We ran r2SCAN+SOC on cubic ScPdCuSn in F-43m, no. 216 and found that its density of states N(E) averaged over approximately EF ± 0.2 eV is 0.341 states/eV per atom and its average Fermi velocity is 5.588 10⁵ m/s.
When trigonal BaSr2As2 in P-3m1, no. 164 is calculated with PBEsol+D3, the hole effective mass (harmonic mean over directions) is 0.485 m₀.
When Sr3Ca3GeO8 in C2/m (-1.5% biaxial strain in the (001) plane) is calculated with r2SCAN meta-GGA, the static k value is 16.2.
When rhombohedral ZnCd4S2Se3 in R3m, no. 160 (-2% biaxial strain in the (0001) plane) is calculated with r2SCAN+rVV10, the calculated smallest direct gap is 0.968 eV.
We ran optB88-vdW on Ti3Au in I4/mmm (remark: doubtful) and found that its average Fermi velocity is 1.750 10⁵ m/s.
When hexagonal Zr2MoB6 in P6/mmm, no. 191 is calculated with GGA-PBEsol, the average volume per atom is 9.6 Å3/atom.
We ran GGA-PBEsol on orthorhombic Ga4PAsSb2 in Amm2, no. 38 and found that its average volume per atom is 24.8 Å3/atom.
We ran N12 on tetragonal NaBaSeF in P4/nmm, no. 129 (on the lattice of NaBaTeF) and found that its lowest optical-branch frequency at the BZ center (negative for an imaginary mode) is 15.76 cm-1, its ε∞ (isotropic average) is 4.023, its long-wavelength refractive index n∞ averaged over polarisation directions is 2.006 and its double refraction (ne − no) is -0.114.
When AgLi2PS4 in I-42m is calculated with HSE06 hybrid DFT, the calculated energy gap is 3.24 eV.
We ran HSE06 hybrid DFT on cubic BaSrGe2O6 in Fm-3m, no. 225 and found that its calculated smallest direct gap is 1.514 eV.
We ran revTPSS on hexagonal BaMgCd in P-6m2, no. 187 (on the lattice of BaMgAg) and found that its density of states N(E) averaged over approximately EF ± 0.2 eV is 1.108 states/eV per atom and its average Fermi velocity is 3.798 10⁵ m/s.
When cubic Ca3MgN in Pm-3m, no. 221 (on the lattice of Sr3MgN) is calculated with optB88-vdW, the density of states N(E) averaged over approximately EF ± 0.2 eV is 0.745 states/eV per atom.
When triclinic Ga3P3Te4Se2 in P-1, no. 2 is calculated with GGA-PBEsol, the crystal density is 5.974 g/cm3, the mean nearest-neighbour distance is 2.731 Å, the a is 6.857 Å, the unit-cell edge length b is 6.906 Å, the c is 6.954 Å and the avg. NN distance at the P site (6 neighbors) is 2.779 Å.
When monoclinic Zr2CoSi2 in C2/m, no. 12 (-3% uniaxial strain along [100], other dimensions held) is calculated with r2SCAN meta-GGA, the mean nearest-neighbour distance is 2.451 Å, the shortest Si–neighbor distance in the first coordination shell is 2.239 Å and the maximum first-shell Si–neighbour separation r_max is 2.823 Å.
We ran r2SCAN meta-GGA on tetragonal ZrVGa in P4/nmm, no. 129 (on the lattice of ZrVSi) and found that its mean nearest-neighbour distance is 2.627 Å and its avg. NN distance at the Ga site (9 neighbors) is 2.669 Å.
We ran rVV10 on trigonal SrPbCd2O2S2 in P3m1, no. 156 and found that its bulk elastic modulus is 62 GPa.
When trigonal KNaHfF6 in P312, no. 149 is calculated with SevenNet-0 (machine-learned potential), the average volume per atom is 18.2 Å3/atom.
We ran r2SCAN+rVV10 on Cu2ZnSiS3Te in Cm and found that its formation energy per atom is -0.56 eV/atom.
When tetragonal La2W4PbSiGe2C2 in I4mm, no. 107 is calculated with MACE-MPA-0 (machine-learned potential), the Voigt–Reuss–Hill shear modulus is 64.21 GPa, the VRH-averaged elastic modulus E is 166.1 GPa, the elastic stiffness coefficient c11 is 310.4 GPa, the elastic stiffness coefficient c12 is 171.1 GPa, the elastic stiffness coefficient c13 is 85.91 GPa and the elastic stiffness coefficient c33 is 114.8 GPa.
We ran r2SCAN+D3(BJ)-ATM on rhombohedral LaAlIn2O6 in R-3, no. 148 and found that its static k value is 13.4.
We ran GGA-PBEsol on trigonal Pb2Si in P3m1, no. 156 and found that its average volume per atom is 33.1 Å3/atom.
We ran BEEF-vdW on tetragonal Ti4RuPd in P4/mmm, no. 123 and found that its density of states N(E) averaged over approximately EF ± 0.4 eV is 0.833 states/eV per atom.
When tetragonal FeO2 in P42nm, no. 102 (+1.6% uniaxial strain along [100], other dimensions held) is calculated with HSE06 hybrid DFT, the highest spin moment of any atom is 1.897 μ_B.
We ran GGA-PBEsol on cubic ZnO in F-43m, no. 216 and found that its average volume per atom is 11.8 Å3/atom. In experiments on ZnO (P63mc), the volume is 11.90 Å³/atom (293 K, diffraction).